SevenNet-0 (machine-learned potential) run on rhombohedral SnSb₂O₆ (space group #146), R3 ordering, 45% unlike pairs finished: average volume per atom = 15.6 Å^3/atom
PET-MAD-S 1.6 (machine-learned potential) run on MoW3 (space group Fm-3m), -1% biaxial strain in the (001) plane finished: average volume per atom = 15.7 Å^3/atom
LAK run on trigonal ordered Ga₀.₇₅Al₀.₂₅N (space group #156), -1.6% uniaxial strain parallel to [0001] finished: average volume per atom = 11.3 Å^3/atom
LDA run on rhombohedral sulphur (space group #148) finished: average volume per atom = 20.3 Å^3/atom [measured: volume = 24.10 Å³/atom (diffraction)]
GGA-PBE run on EuNi2As2 (space group I4/mmm) finished: average volume per atom = 17.1 Å^3/atom
GGA-PBEsol run on orthorhombic LiGaTaP₃ (space group #40) finished: average volume per atom = 15.9 Å^3/atom
GGA-PBEsol run on tetragonal ZrTi₃Nb₂N₆ (space group #123), +1.5% uniaxial strain parallel to [100] finished: average volume per atom = 10.3 Å^3/atom
PET-MAD-S 1.6 (machine-learned potential) run on monoclinic AgAlMo₂O₈ (space group #3) finished: average volume per atom = 11.1 Å^3/atom
PET-OMat-S (machine-learned potential) run on monoclinic ordered PbGe₀.₂₅Sn₀.₇₅ (space group #3), +2% uniaxial strain parallel to [001] finished: average volume per atom = 38.4 Å^3/atom
r²SCAN run on orthorhombic ordered Si₀.₅Ge₀.₅ (space group #24) finished: average volume per atom = 21.3 Å^3/atom
r²SCAN run on trigonal Al₃P₂As (space group #164), ε_biax = +1% in the (0001) plane finished: average volume per atom = 17.0 Å^3/atom
rev-vdW-DF2 run on 1T-platinum(IV) selenide finished: average volume per atom = 20.5 Å^3/atom [measured: volume = 20.18 Å³/atom (diffraction)]
rSCAN run on cubic AuZn₃ (space group #221) finished: average volume per atom = 14.9 Å^3/atom [measured: AuZn3 (Pm-3n): volume = 15.43 Å³/atom (diffraction)]
LDA run on orthorhombic NiSBr (space group #59) finished: average volume per atom = 18.9 Å^3/atom
LDA run on δ-hafnium mononitride finished: average volume per atom = 11.1 Å^3/atom [measured: volume = 11.53 Å³/atom (diffraction)]
GGA-PBEsol run on Cd2Sn2S3Te (space group Pmmm) finished: average volume per atom = 23.5 Å^3/atom
PET-OMAD-S+D3(BJ) (machine-learned potential) run on Zn5Se2Te3 (space group I-4m2) finished: average volume per atom = 24.8 Å^3/atom
PBE+D3 run on trigonal Zn₃In₂S₆ (space group #156), ε_biax = +2.4% in the (0001) plane finished: average volume per atom = 21.9 Å^3/atom [measured: unstrained Zn3In2S6 (P3m1): volume = 22.29 Å³/atom (diffraction)]
PET-MAD-S 1.6 (machine-learned potential) run on trigonal LaAlInN₃ (space group #156) finished: average volume per atom = 12.8 Å^3/atom
rev-vdW-DF2 run on monoclinic ScInAl₄N₆ (space group #8) finished: average volume per atom = 11.9 Å^3/atom
optB88-vdW run on orthorhombic TaNi₃Cu₃Ga (space group #47), under 12 GPa pressure finished: average volume per atom = 11.9 Å^3/atom
GGA-PBEsol run on orthorhombic CaZn₃O₄ (space group #42), I-42m-ordered (remark: doubtful: it relaxed to a cell whose proportions differ from the given one's by over 8%) finished: average volume per atom = 13.0 Å^3/atom
PET-MAD-S 1.6 (machine-learned potential) run on trigonal Al₃PAs₂ (space group #156), ε_biax = +1% in the (0001) plane finished: average volume per atom = 22.4 Å^3/atom
PET-OMAD-S (machine-learned potential) run on beta-niobium subnitride, ε_biax = +2.4% in the (0001) plane finished: average volume per atom = 13.5 Å^3/atom
GGA-PBE run on trigonal BaMg₂Sb₂ (space group #164) finished: average volume per atom = 33.1 Å^3/atom [measured: volume = 31.92 Å³/atom (diffraction)]
PET-OMAD-S (machine-learned potential) run on orthorhombic Hf₂NbTa₂C₅ (space group #44) finished: average volume per atom = 11.4 Å^3/atom
GGA-PBE run on L12 MnNi₃ finished: average volume per atom = 11.3 Å^3/atom [measured: volume = 11.60 Å³/atom (diffraction)]
GGA-PBEsol run on CoZnO3 (space group R-3), +1% uniaxial strain along [0001] finished: average volume per atom = 9.4 Å^3/atom
GGA-PBE run on orthorhombic In₆AlGaS₈ (space group #38) finished: average volume per atom = 27.4 Å^3/atom
GGA-PBE run on hexagonal AgHgIn₆ (space group #187), ε_biax = -1.5% in the (0001) plane finished: average volume per atom = 25.1 Å^3/atom
GGA-PBE run on rhombohedral Sn₃Si₄Ge₇ (space group #160), ε_biax = +0.8% in the (0001) plane finished: average volume per atom = 25.5 Å^3/atom
PET-MAD-S 1.6 (machine-learned potential) run on monoclinic C₅Si₁₁ (space group #6) finished: average volume per atom = 14.3 Å^3/atom